HfTiS4 (P-4m2) by r2SCAN meta-GGA => calculated direct gap Eg,dir 0.571 eV
Zn2SSe (P3m1), external pressure of 3 GPa by DFT (PBEsol) => calculated direct gap Eg,dir 1.552 eV
xenotime YPO4 (I41/amd) by HSE06@PBE => calculated direct gap Eg,dir 7.856 eV [experiment: optical gap 8.55 eV (powder, 7 K, exciton peak in VUV luminescence excitation spectrum)]
SrMg2CdH8 (P-3m1) by HSE03 => calculated direct gap Eg,dir 3.044 eV
TlBiI4 (Cmmm) by GW (G₀W₀@PBE) => calculated direct gap Eg,dir 1.710 eV
Ba2LaAg5S6 (C2/m), (001) plane strained biaxially by +1.2% by HSE06@PBE => calculated direct gap Eg,dir 2.633 eV
InAl2P3 (P3m1), on the lattice of InAl2As3 by HSE06 hybrid DFT => calculated direct gap Eg,dir 1.802 eV
Ca2HfSnO6 (I4/m) by HSE06@PBE => calculated direct gap Eg,dir 5.656 eV
RbHgF3 (Pm-3m) by HSE06@PBE => calculated direct gap Eg,dir 4.956 eV
indium oxide fluoride (Fddd), (010) plane strained biaxially by -0.75% by HSE06@PBE => calculated direct gap Eg,dir 2.935 eV
NaIF2 (R-3m) by GW (G₀W₀@PBE) => calculated direct gap Eg,dir 5.885 eV
Ga6Al2P7As (P3m1), +2.25% biaxial strain in the (0001) plane by HSE06@PBE => calculated direct gap Eg,dir 1.740 eV
MgZnW2O8 (P2) by HSE06@PBE => calculated direct gap Eg,dir 4.942 eV
MgPb2Se2Te (Imm2), (010) plane strained biaxially by +1.5% by DFT (PBEsol) => calculated direct gap Eg,dir 0.719 eV
Sc2Y3GaN6 (P4mm), keeping the Sc2In3GaN6 lattice by revPBE (remark: doubtful: the gap is so narrow that the bands may be crossed or inverted) => calculated direct gap Eg,dir 0.128 eV
Ba2CaB2O6 (C2/m) by r2SCAN meta-GGA => calculated direct gap Eg,dir 4.823 eV
Li4BaSe2I2 (P4/mmm) by HSE06@PBE => calculated direct gap Eg,dir 2.306 eV
ScInN2 (R-3m), external pressure of 6 GPa by GW (G₀W₀@PBE) => calculated direct gap Eg,dir 3.331 eV
SnSSe (P3m1), (0001) plane strained biaxially by -1.2% by PBE0@PBE => calculated direct gap Eg,dir 2.165 eV
aluminum(III) oxide (R-3c), keeping the Ga2O3 lattice by PBEsol+D3(BJ) => calculated direct gap Eg,dir 4.074 eV [experiment: unstrained Al2O3 (α, R-3c): band gap 8.8 eV (direct)]
B4P2AsSb (Cm) by DFT (PBEsol) => calculated direct gap Eg,dir 0.947 eV
α-GeTe (R3m), +1% biaxial strain in the (0001) plane by HSE03 => calculated direct gap Eg,dir 0.634 eV
In3GaAl2P6 (P3m1), +2.25% shear strain between [11-20] and [0001] by HSE06@PBE => calculated direct gap Eg,dir 1.606 eV
SrSnHf2O6 (P4/mmm) by HSE06@PBE => calculated direct gap Eg,dir 4.173 eV
Ga2Sb2S3Te3, ultrathin sheet, keeping the Sc2Sb2S3Te3 lattice by DFT (PBEsol) => calculated direct gap Eg,dir 0.156 eV
orthorhombic silicon(IV) sulfide (Ibam) by optB88-vdW => calculated direct gap Eg,dir 2.726 eV
WMoTe4 (P-6m2) by DFT-LDA => calculated direct gap Eg,dir 0.827 eV
Cs2PbGeI6 (P4/mmm) by DFT (PBEsol) => calculated direct gap Eg,dir 0.821 eV
ZnTe (F-43m) by GW (G₀W₀@PBEsol) => calculated direct gap Eg,dir 1.916 eV [experiment: band gap 2.26 eV (298 K)]
hexagonal trisodium antimonide (P6_3/mmc), under uniaxial strain of +3% in the [1-100] direction by GW (G₀W₀@PBEsol) => calculated direct gap Eg,dir 0.916 eV [experiment: unstrained Na3Sb (α, P63/mmc): band gap 1.1 eV]
K2CuSbBr6 (Fm-3m) by r2SCAN meta-GGA => calculated direct gap Eg,dir 1.644 eV
RbBr (F-43m) by GW (G₀W₀@PBE) => calculated direct gap Eg,dir 6.977 eV [experiment: RbBr (Fm-3m): band gap 7.2 eV]